Simulation summary

At the HSE06 level, substitutional Al on the Ge site (site 2 of 3) in ordered Sn0.125Ge0.75Si0.125 (I-4, tetragonal) (1 in 24) (remark: doubtful: the cell isn't fully relaxed) shows a computed widest band gap in the vicinity of the Fermi level of 0.430 eV and a computed E_LUMO − E_HOMO of 0.000 eV.
According to LDA, In3Ga2P4As (Cm) has a computed widest band gap in the vicinity of the Fermi level of 0.374 eV and a computed E_LUMO − E_HOMO of 0.374 eV.
At the HSE06 level, a neutral O vacancy (6-fold site) in promethium(III) oxide (Pm2O3) (P-3m1, trigonal) (30-atom cell) (remark: 4f levels left out) shows a computed widest band gap in the vicinity of the Fermi level of 3.262 eV and a computed E_LUMO − E_HOMO of 1.645 eV.
At the TPSSh level, substitutional Sn on the Zr site in ZrGe2N4 (Cc, monoclinic) (1 in 4) shows a computed widest band gap in the vicinity of the Fermi level of 2.108 eV and a computed E_LUMO − E_HOMO of 2.108 eV.
According to SCAN0, SbS2 (C2/m, monoclinic) has a computed widest band gap in the vicinity of the Fermi level of 2.568 eV and a computed E_LUMO − E_HOMO of 2.568 eV.
According to PBEsol, K2YSbSe4 (P2/m) has a computed widest band gap in the vicinity of the Fermi level of 1.429 eV and a computed E_LUMO − E_HOMO of 1.429 eV.
According to HSE06, N substituting for O in Cs2TeO2F4 (C2/m) (1 in 8) has a computed widest band gap in the vicinity of the Fermi level of 2.821 eV, a computed E_LUMO − E_HOMO of 2.821 eV, a net spin magnetic moment per cell of 1 μ_B and a maximum local spin moment of 0.726 μ_B.
According to rVV10, a neutral In vacancy (site 2 of 7) in GaIn7Se4S4 (P1, triclinic) (32-atom cell) has a computed widest band gap in the vicinity of the Fermi level of 0.333 eV and a computed E_LUMO − E_HOMO of 0.000 eV.
According to evGW0@r2SCAN, substitutional Sb on the Se site (next to 5 Ba and 1 Ca) in ordered Ba0.75Ca0.25Se (Cmmm, orthorhombic) (1 in 16) (remark: doubtful) has a computed widest band gap in the vicinity of the Fermi level of 1.210 eV.
At the r2SCAN+D3(BJ) level, a neutral Li interstitial in Bi2Ba4O (P21/m, monoclinic) (28-atom cell) shows a computed widest band gap in the vicinity of the Fermi level of 1.040 eV and a computed E_LUMO − E_HOMO of 0.000 eV.
At the PBEsol level, Bi substituting for Mg in MgO2 (Pa-3) (1 in 16) (remark: doubtful) shows a computed widest band gap in the vicinity of the Fermi level of 1.592 eV. Experiment gives MgO2 (Pa-3) an optical gap of 4.41 eV (nanostructure, UV-Vis absorption).
According to GW (G0W0 from r2SCAN), a neutral O vacancy (site 2 of 3) in BaGeAs2O8 (C2/m, monoclinic) (36-atom cell) has a computed widest band gap in the vicinity of the Fermi level of 5.807 eV and a computed E_LUMO − E_HOMO of 5.807 eV.
According to r2SCAN, P substituting for Ge in ilmenite-type ZnGeO3 (R-3) (1 in 8) has a computed widest band gap in the vicinity of the Fermi level of 3.032 eV and a computed E_LUMO − E_HOMO of 0.000 eV.
At the r2SCAN level, a neutral O vacancy (1-fold site) in KRbI2O6 (Pm, monoclinic) (30-atom cell) shows a computed widest band gap in the vicinity of the Fermi level of 2.291 eV and a computed E_LUMO − E_HOMO of 2.291 eV.
At the rVV10 level, a neutral native Cl interstitial in InSbCl6 (P312, trigonal) (24-atom cell) shows a computed widest band gap in the vicinity of the Fermi level of 1.387 eV and a computed E_LUMO − E_HOMO of 0.520 eV.
At the HSE06 level, substitutional Ti on the In site in Al2GaInO6 (R-3, rhombohedral) (1 in 4) shows a computed widest band gap in the vicinity of the Fermi level of 2.806 eV, a computed E_LUMO − E_HOMO of 2.481 eV, a net spin magnetic moment per cell of 1 μ_B and a maximum local spin moment of 0.889 μ_B.
According to DD-PBE0, substitutional Ru on the Y site in monoclinic yttrium niobate (1 in 4) has a computed widest band gap in the vicinity of the Fermi level of 3.088 eV, a computed E_LUMO − E_HOMO of 3.088 eV, a net spin magnetic moment per cell of 5 μ_B and a maximum local spin moment of 3.966 μ_B. Experimentally, undoped YNbO4 (C2/c) has a band gap of 4.1 eV (powder, absorption edge and luminescence excitation).
At the DD-RSH-CAM level, substitutional Hf on the Sc site in wolframite-type scandium tantalate (1 in 4) (remark: doubtful: the moment doesn't fit the electron count, so bands are partly filled on this k-mesh) shows a computed widest band gap in the vicinity of the Fermi level of 6.209 eV, a computed E_LUMO − E_HOMO of 0.000 eV, a net spin magnetic moment per cell of 0.750 μ_B and a maximum local spin moment of 0.165 μ_B.
At the r2SCANh level, Ba3GeO5 (P-43m, cubic) shows a computed widest band gap in the vicinity of the Fermi level of 3.648 eV and a computed E_LUMO − E_HOMO of 3.648 eV.
According to r2SCAN+D4, a neutral As-on-Ag antisite in CaAgAsO4 (Cmcm) (28-atom cell) has a computed widest band gap in the vicinity of the Fermi level of 1.157 eV and a computed E_LUMO − E_HOMO of 1.157 eV.
According to HSE06+D3(BJ), Sn2Mo2S5Se3 (Cm) has a computed widest band gap in the vicinity of the Fermi level of 0.807 eV and a computed E_LUMO − E_HOMO of 0.807 eV.
At the RS-DDH level, Br substituting for P (site 2 of 2) in CdP2 (Pna21) (1 in 16) shows a computed widest band gap in the vicinity of the Fermi level of 1.910 eV and a computed E_LUMO − E_HOMO of 1.910 eV. Experimentally, undoped CdP2 (P43212) has a band gap of 2.06 eV (single crystal, 300 K).
At the PBEsol level, substitutional Ti on the Sn site in SnZn2Se4 (I-42m, tetragonal) (1 in 5) shows a computed widest band gap in the vicinity of the Fermi level of 1.192 eV and a computed E_LUMO − E_HOMO of 1.192 eV.
At the DSH level, substitutional Si on the Be site in B3 beryllium sulphide (1 in 27) shows a computed widest band gap in the vicinity of the Fermi level of 2.414 eV and a computed E_LUMO − E_HOMO of 1.509 eV. In experiments on undoped BeS (F-43m), the band gap is 5.5 eV.
According to PBEsol, a neutral Mg vacancy in KMgBi (P4/nmm) (24-atom cell) has a computed widest band gap in the vicinity of the Fermi level of 0.363 eV and a computed E_LUMO − E_HOMO of 0.000 eV. As measured, undoped KMgBi (P4/nmm) has a band gap of 0.02 eV (single crystal, 5.2 K, scanning tunnelling spectroscopy).
At the LDA level, K2RbSbBr6 (R3, rhombohedral) shows a computed widest band gap in the vicinity of the Fermi level of 3.038 eV and a computed E_LUMO − E_HOMO of 3.038 eV.
At the LDA level, substitutional In on the Al site in chalcopyrite copper aluminium diselenide (1 in 8) shows a computed widest band gap in the vicinity of the Fermi level of 0.863 eV and a computed E_LUMO − E_HOMO of 0.863 eV. When undoped CuAlSe2 (chalcopyrite, I-42d) is measured, the band gap is 2.67 eV.
At the TASK level, substitutional Ge on the Se site in tetradymite-type Sb2SeTe2 (1 in 7) shows a computed widest band gap in the vicinity of the Fermi level of 0.514 eV and a computed E_LUMO − E_HOMO of 0.000 eV. In experiments on undoped Sb2SeTe2 (R-3m), the band gap is 0.34 eV (296 K, optical transmission).
According to HSE06, a neutral Y vacancy (site 1 of 2) in ScYN2 (P-3m1, trigonal) (48-atom cell) (remark: doubtful: the moment doesn't fit the electron count, so bands are partly filled on this k-mesh) has a computed widest band gap in the vicinity of the Fermi level of 0.597 eV, a computed E_LUMO − E_HOMO of 0.000 eV, a net spin magnetic moment per cell of 2.5 μ_B and a maximum local spin moment of 0.374 μ_B.
At the LDA level, brownmillerite-type dicalcium aluminate shows a computed widest band gap in the vicinity of the Fermi level of 3.659 eV and a computed E_LUMO − E_HOMO of 3.659 eV.
At the HSE06 level, ordered Sc0.5Al0.5N (P4mm, tetragonal) shows a computed widest band gap in the vicinity of the Fermi level of 1.330 eV and a computed E_LUMO − E_HOMO of 1.330 eV.
According to HSE12s, magnesium boron nitride (Mg3BN3) (P63/mmc, hexagonal) has a computed widest band gap in the vicinity of the Fermi level of 2.721 eV and a computed E_LUMO − E_HOMO of 2.721 eV.